Computed values

Compound & Space group & System & measured & Functional & Remark & Volume [Å³ per atom] \\
\hline
L12 Pt3Cd & - & - & - & DFT (PBEsol) & - & 15.8 \\
NaIn3P2S2 & No. 115 & - & - & r2SCAN meta-GGA & - & 26.4 \\
Sr2AlO3H & No. 107 & - & - & SevenNet-0 (machine-learned potential) & - & 13.4 \\
V & No. 223 & - & V (Im-3m): volume 13.85 Å³/atom (diffraction) & HISS & - & 13.1 \\
Na2Ga2SeTe3 & No. 5 & - & - & DFT-LDA & - & 29.8 \\
Ca2IrO3 (calcium iridium oxide) & No. 71 & - & - & r2SCAN-L & - & 13.2 \\
La2ZnNiO6 (lanthanum zinc nickel oxide) & No. 148 & - & - & DFT (PBEsol) & - & 11.3 \\
LaCuSnS3 (lanthanum copper tin sulfide) & No. 11 & -1% equibiaxial strain in (001) & - & r2SCAN meta-GGA & doubtful: it relaxed to a cell whose proportions differ from the given one's by over 8% & 24.6 \\
IrTaO4 (iridium tantalum oxide) & No. 109 & - & - & DFT (PBEsol) & - & 11.2 \\
SnZrCl6 (tin zirconium chloride) & No. 148 & - & - & PET-OMAD-S (machine-learned potential) & - & 27.3 \\
AlB2-type NbB2 & No. 191 & +1.6% equibiaxial strain in (10-10) & - & r2SCAN meta-GGA & - & 9.5 \\
omega-Ti & - & - & Ti (P63/mmc): volume 17.66 Å³/atom (diffraction) & MS2 & - & 17.0 \\